Computed values

AuAlTe₂ [I-42d, No. 122] by r2SCAN+rVV10 → calculated band gap 0.77 eV
BaZnV2O7 [P21/c] by r2SCAN+U → calculated band gap 3.55 eV
Pb₂WO₅ [C2/m, No. 12] by DD-RSH-CAM with spin-orbit coupling → calculated band gap 4.80 eV [expt.: band gap = 3.9 eV (powder, UV/Vis reflectance absorption edge)]
CuGaGeTe₄ [I-4, No. 82] by r²SCAN → calculated band gap 0.46 eV
Na₂Ga₂GeS₆ [Fdd2, No. 43] by DD-RSH-CAM with spin-orbit coupling → calculated band gap 4.84 eV [expt.: band gap = 3.29 eV (orthorhombic)]
NaAuGe [Pnma, No. 62] by r²SCAN → calculated band gap 0.00 eV
GeH4 [P212121] by HSE → calculated band gap 7.24 eV
BaPd2S3 [P21/m] by r2SCAN+rVV10 → calculated band gap 0.91 eV
CaPtF6 [R-3] by HSE → calculated band gap 4.96 eV
Ca3Zr2O7 [Cmc21] by G0W0 with spin-orbit coupling → calculated band gap 6.33 eV
CsAg5S3 [Pmma] by HSE → calculated band gap 0.86 eV
RbGa7 [R-3m] by r²SCAN → calculated band gap 0.00 eV
FeAl₂O₄ [Fd-3m, No. 227] by r²SCAN → calculated band gap 0.76 eV
Rh₄SnSb [Cmcm, No. 63] by r²SCAN → calculated band gap 0.00 eV
LaV3O9 [P21/m] by HSE → calculated band gap 4.20 eV
AgGaCr4S8 [F-43m] by HSE → calculated band gap 1.81 eV